DFT results

crystal & symmetry & system & method & remark & result & lab value \\
\hline
RbICl2 (rubidium dichloroiodate) & #166 & - & LDA (VWN) & - & mean electron effective mass 0.80 electron masses & - \\
Ti3ZrC4 & P-6m2 & - & r²SCAN & - & density of states within about 0.2 eV of the Fermi level 0.140 states/eV per atom & - \\
LiGaS2 (lithium gallium sulfide) & #122 & - & optB88-vdW & - & formation energy -1.21 eV per atom & - \\
intermetallic V5Pt & #65 & - & PBEsol & - & volume 13.2 Å³ per atom & - \\
CaGe2Br6 & #166 & - & r2SCAN+rVV10 & - & computed band gap 2.40 eV & - \\
IrCu & R-3m & - & PET-OMAD-S (machine-learned potential) & - & elastic constant C44 85.55 GPa; Poisson's ratio (Hill average) 0.312; longitudinal speed of sound in a polycrystal 4.977 km/s; transverse speed of sound in a polycrystal 2.600 km/s; elastic Debye temperature 369.0 K & - \\
double perovskite strontium aluminum tantalate & - & - & DSH & - & computed band gap 6.31 eV & - \\
intermetallic Zr3Au2Cd & #123 & - & PET-OMat-S (machine-learned potential) & without LO-TO splitting & highest zone-center phonon frequency 171 cm⁻¹ & - \\
intermetallic SrMgPdZn & #160 & - & PBEsol & - & density of states within about 0.2 eV of the Fermi level 0.523 states/eV per atom; mean Fermi velocity 6.208 10⁵ m/s; shear modulus (Hill average) 18.95 GPa; Young's modulus (Hill average) 49.60 GPa; elastic constant C11 91.09 GPa; elastic constant C12 49.90 GPa & - \\
orthorhombic copper metagermanate & #51 & (001) plane strained biaxially by +0.5% & vdW-DF2 & not the ground state & computed band gap 0.00 eV & unstrained CuGeO3 (Pmma): optical gap 3.5 eV (roughly, at an unstated temperature, from the absorption edge) \\
Pd6InSn & Fm-3m & - & GAM & - & volume 17.0 Å³ per atom & - \\
MgCo2In & Fm-3m & - & SevenNet-l3i5 (machine-learned potential) & - & formation energy 0.04 eV per atom & - \\
AlVO4 & Cmcm & - & SevenNet-0+D3(BJ) (machine-learned potential) & - & shear modulus (Hill average) 48.06 GPa; Young's modulus (Hill average) 124.5 GPa; Poisson's ratio (Hill average) 0.295; longitudinal speed of sound in a polycrystal 6.805 km/s; transverse speed of sound in a polycrystal 3.671 km/s; elastic Debye temperature 548.3 K & - \\
Mg3Zr2 & R-3m & - & TM & - & computed band gap 0.00 eV & - \\
FeB-type TiSi & Pnma & +0.8% biaxial strain in the (100) plane & HSE06 & - & volume 14.7 Å³ per atom & - \\
AlGe2Sb & #122 & in the GaGe2Sb lattice & MS2 & - & computed band gap 0.59 eV & - \\
TiSnPtSe6 & P312 & at 1.5 GPa & r2SCAN+rVV10 & - & volume 23.1 Å³ per atom & - \\
intermetallic IrPtSn4 & #123 & (001) plane strained biaxially by +1.6% & r²SCAN & - & lattice constant a 4.610 Å; lattice constant c 6.306 Å; density 10.68 g/cm³; mean distance to the nearest neighbour 2.783 Å; shortest distance from Ir to its first shell of neighbours 2.778 Å; longest distance from Ir to its first shell of neighbours 2.778 Å & - \\
intermetallic FePt2Ni & #12 & - & HSE06 & - & volume 13.9 Å³ per atom & - \\
BaFe2C2 & I4/mmm & +3% biaxial strain in the (001) plane & LDA & - & density of states within about 0.2 eV of the Fermi level 0.485 states/eV per atom; mean in-plane stress, positive in tension 10.79 GPa & - \\
FrRbK2OI2 & #107 & - & r²SCAN & - & lattice constant a 5.464 Å; lattice constant c 18.69 Å; density 3.909 g/cm³; mean distance to the nearest neighbour 3.008 Å & - \\
Cs2SeI4 & #139 & - & optB88-vdW & without LO-TO splitting & highest zone-center phonon frequency 137 cm⁻¹ & - \\
intermetallic LiNiAl2 & #225 & - & LDA & - & computed band gap 0.00 eV & - \\
Cu2In2SO3 & #8 & - & MACE-MPA-0+D3(BJ) (machine-learned potential) & doubtful: the cells may differ in a second way, such as a distortion that only some of them made, so their differences needn't come from the stated change & bulk modulus 90 GPa & - \\